Simulation summary

Compound & Symmetry & Case & experiment & Functional & Remark & Result \\
\hline
ordered HgBr$_{0.5}$I$_{0.5}$ & I4mm & (110) plane strained biaxially by +1% & - & GGA-PBEsol & - & cell length a 4.755 angstrom; lattice parameter c 11.54 angstrom; D$_{calc}$ 7.738 g/cm3; mean distance to the closest neighbouring atom 2.646 angstrom; minimum first-shell distance around Br 2.610 angstrom; largest Br–ligand distance in the first coordination shell 2.610 angstrom \\
LaScAl2O6 & Imm2 & at 4.5 GPa & - & GGA-PBEsol & - & cell length a 5.252 angstrom; unit-cell parameter b 7.337 angstrom; lattice parameter c 5.186 angstrom; D$_{calc}$ 5.548 g/cm3; mean distance to the closest neighbouring atom 1.944 angstrom; minimum first-shell distance around O 1.859 angstrom \\
ordered Zr$_{0.25}$Ti$_{0.75}$N & Cmmm & +1% uniaxial strain parallel to [100] & - & r2SCAN meta-GGA & - & cell length a 6.215 angstrom; unit-cell parameter b 12.24 angstrom; lattice parameter c 4.339 angstrom; D$_{calc}$ 5.851 g/cm3; mean distance to the closest neighbouring atom 2.142 angstrom; minimum first-shell distance around Zr 2.170 angstrom \\
beta-InSe & - & - & a = 4, c = 16.62 Å (powder, X-ray diffraction), density = 5.55 g/cm³ (hexagonal) & PBE+D3(BJ) & - & cell length a 4.033 angstrom; lattice parameter c 16.77 angstrom; D$_{calc}$ 5.447 g/cm3; mean distance to the closest neighbouring atom 2.661 angstrom; minimum first-shell distance around In 2.661 angstrom; largest In–ligand distance in the first coordination shell 2.794 angstrom \\
iridium platinum nickel silicide (Ir$_2$PtNiSi$_4$) & Amm2 & (010) plane strained biaxially by -2.4% & - & GGA-PBEsol & - & cell length a 3.481 angstrom; unit-cell parameter b 6.170 angstrom; lattice parameter c 9.763 angstrom; D$_{calc}$ 11.89 g/cm3; mean distance to the closest neighbouring atom 2.371 angstrom; minimum first-shell distance around Ir 2.415 angstrom \\
Al & Im$\bar{3}$m & at 2 gigapascals & Al (phase not stated) at ambient pressure: density = 2.7 g/cm³ (293 K, cubic) & GGA-PBE & - & cell length a 3.206 angstrom; D$_{calc}$ 2.720 g/cm3; mean distance to the closest neighbouring atom 2.776 angstrom; mean Al-site bond distance (CN = 8) 2.776 angstrom \\
ordered Co$_2$Si$_{0.75}$Ge$_{0.25}$ & Pm & non-spin-polarized & - & GGA-PBEsol & - & cell length a 4.841 angstrom; unit-cell parameter b 3.685 angstrom; lattice parameter c 7.028 angstrom; D$_{calc}$ 8.322 g/cm3; mean distance to the closest neighbouring atom 2.294 angstrom \\
trigonal Se & P3$_1$21 & +1% uniaxial strain parallel to [11$\bar{2}$0] & unstrained Se (gray, P3121): a = 4.36, c = 4.95 Å (298 K) & r2SCAN+D3(BJ) & doubtful & cell length a 4.312 angstrom \\
ReW3Se8 & P-6m2, hexagonal & 6 GPa & - & PBE+D3(BJ) & - & cell length a 3.205 angstrom; lattice parameter c 24.42 angstrom; D$_{calc}$ 10.47 g/cm3; mean distance to the closest neighbouring atom 2.512 angstrom; minimum first-shell distance around Se 2.511 angstrom; largest Se–ligand distance in the first coordination shell 2.513 angstrom \\
BaCa$_2$Bi$_2$ intermetallic & P$\bar{3}$m1 & - & - & DFT-LDA & - & cell length a 5.168 angstrom; lattice parameter c 8.234 angstrom; D$_{calc}$ 5.540 g/cm3; mean distance to the closest neighbouring atom 3.228 angstrom \\
lead zirconium sulfide (PbZrS$_3$) & Pnma & (010) plane strained biaxially by -2.4% & PbZrS3 (Pnma): a = 9.013, b = 3.766, c = 13.924 Å (diffraction, on the paper's own axes) & GGA-PBE & - & cell length a 9.104 angstrom; unit-cell parameter b 3.848 angstrom; lattice parameter c 13.74 angstrom; D$_{calc}$ 5.446 g/cm3; mean distance to the closest neighbouring atom 2.587 angstrom; minimum first-shell distance around S 2.507 angstrom \\
CdZnTe2 & R3m & - & - & GGA-PBEsol & - & cell length a 4.435 angstrom; lattice parameter c 21.88 angstrom; D$_{calc}$ 5.787 g/cm3; mean distance to the closest neighbouring atom 2.678 angstrom \\
Hg2Cd & I4/mmm & - & a = 3.965, c = 8.607 Å (C11b) & GGA-PBEsol & - & cell length a 3.932 angstrom; D$_{calc}$ 12.66 g/cm3 \\
sodium magnesium selenide (Na$_2$MgSe$_2$) & Ibam & -2.4% uniaxial strain parallel to [001] & - & GGA-PBEsol & - & cell length a 7.031 angstrom; unit-cell parameter b 11.42 angstrom; lattice parameter c 6.150 angstrom; D$_{calc}$ 3.069 g/cm3; mean distance to the closest neighbouring atom 2.685 angstrom; minimum first-shell distance around Se 2.561 angstrom \\
ordered Ga$_{0.4}$Al$_{0.6}$N & I$\bar{4}$m2 & at 6 gigapascals & - & GGA-PBE & - & cell length a 3.125 angstrom; lattice parameter c 22.02 angstrom; D$_{calc}$ 4.484 g/cm3; mean distance to the closest neighbouring atom 1.905 angstrom; mean N-site bond distance (CN = 4) 1.912 angstrom \\
sellaite (MgF$_2$) & - & (001) plane strained biaxially by -0.8% & unstrained MgF2 (P42/mnm): a = 4.621, c = 3.053 Å, density = 3.18 g/cm³ (Irtran-1) & GGA-PBE & - & cell length a 4.647 angstrom; lattice parameter c 3.100 angstrom; D$_{calc}$ 3.091 g/cm3; mean distance to the closest neighbouring atom 1.994 angstrom; minimum first-shell distance around Mg 1.994 angstrom; largest Mg–ligand distance in the first coordination shell 2.018 angstrom \\
SbCoO$_2$S & Pmm2 & at 4.5 gigapascals & - & rev-vdW-DF2 & - & cell length a 3.467 angstrom; unit-cell parameter b 4.159 angstrom; lattice parameter c 4.753 angstrom; D$_{calc}$ 5.931 g/cm3; mean distance to the closest neighbouring atom 2.015 angstrom; mean Sb-site bond distance (CN = 8) 2.641 angstrom \\
ordered Mg$_{0.25}$Zn$_{0.75}$S$_{0.5}$Se$_{0.5}$ & P3m1 & - & - & GGA-PBE & - & cell length a 3.989 angstrom; lattice parameter c 13.12 angstrom; D$_{calc}$ 4.066 g/cm3; mean distance to the closest neighbouring atom 2.427 angstrom \\
ordered PbS$_{0.75}$Se$_{0.25}$ & R$\bar{3}$m & - & - & GGA-PBEsol & - & cell length a 4.205 angstrom; lattice parameter c 41.19 angstrom; D$_{calc}$ 7.929 g/cm3; mean distance to the closest neighbouring atom 2.963 angstrom; minimum first-shell distance around Se 3.031 angstrom; largest Se–ligand distance in the first coordination shell 3.031 angstrom \\
vanadium molybdenum silicide (VMo$_4$Si$_{10}$) & I4/mmm & -0.8% uniaxial strain parallel to [001] & - & GGA-PBEsol & - & cell length a 3.180 angstrom; lattice parameter c 38.78 angstrom; D$_{calc}$ 6.058 g/cm3; mean distance to the closest neighbouring atom 2.557 angstrom; minimum first-shell distance around V 2.532 angstrom; largest V–ligand distance in the first coordination shell 2.564 angstrom \\
Mg2OsH6 & Fm-3m & +1% biaxial strain in the (111) plane & unstrained Mg2OsH6 (K2PtCl6 type, Fm-3m): a = 6.683 Å (powder, X-ray and neutron diffraction) & GGA-PBEsol & - & cell length a 6.645 angstrom; D$_{calc}$ 5.544 g/cm3; mean distance to the closest neighbouring atom 1.839 angstrom; minimum first-shell distance around H 1.696 angstrom; largest H–ligand distance in the first coordination shell 1.696 angstrom; relative change in the (111) interplanar spacing -0.549 % \\
GaBAs$_2$ & R3m & at 12 gigapascals & - & GGA-PBE & - & cell length a 3.581 angstrom; lattice parameter c 18.14 angstrom; D$_{calc}$ 5.696 g/cm3; mean distance to the closest neighbouring atom 2.129 angstrom; minimum first-shell distance around B 2.025 angstrom; largest B–ligand distance in the first coordination shell 2.154 angstrom \\
ordered Mg$_{0.625}$Cd$_{0.375}$S & P222 & +1% uniaxial strain parallel to [100] & - & GGA-PBEsol & - & cell length a 5.751 angstrom; unit-cell parameter b 5.702 angstrom; lattice parameter c 11.40 angstrom; D$_{calc}$ 3.177 g/cm3; mean distance to the closest neighbouring atom 2.461 angstrom; minimum first-shell distance around S 2.445 angstrom \\
AlSb & F-43m & - & a = 6.135 Å (zinc blende), density = 4.26 g/cm³ (300 K) & r2SCAN meta-GGA & - & cell length a 6.177 angstrom; D$_{calc}$ 4.191 g/cm3; mean distance to the closest neighbouring atom 2.675 angstrom \\